Calculated properties

O3-sodium chromite (R-3m, No. 166) was studied in r2SCAN meta-GGA (remark: not the ground state), where its volume per atom equals 10.2 Å3/atom.
Measurements on CeNiSn (Pnma) at ambient pressure find a volume of 21.77 Å³/atom (diffraction). Within DFT (PBEsol), CeNiSn (P63/mmc) (at 0.5 GPa) is found to have a volume per atom of 21.0 Å3/atom.
Hf2 N5 Nb2 Zr1 (Immm, No. 71) was studied in DFT (PBE), where its volume per atom equals 11.4 Å3/atom.
Within rVV10, ordered Ge$_{1.5}$Si$_{0.5}$C (P3m1, No. 156) (at 1 GPa) is found to have a volume per atom of 15.9 Å3/atom.
Within PBE+D3(BJ), LiMgSb (P4/nmm) is found to have a volume per atom of 20.5 Å3/atom.
As3 La1 Sb2 (P-6m2, No. 187) (+1.5% biaxial strain in the (10-10) plane) was studied in DFT (PBE), where its volume per atom equals 27.3 Å3/atom.
Within DFT (PBE), Al3 Cu1 (P-3m1, No. 164) is found to have a volume per atom of 15.1 Å3/atom.
Within r2SCAN meta-GGA, Pd1 Pt1 Si2 (Pmn2$_1$, No. 31) (at 3 GPa) is found to have a volume per atom of 14.7 Å3/atom.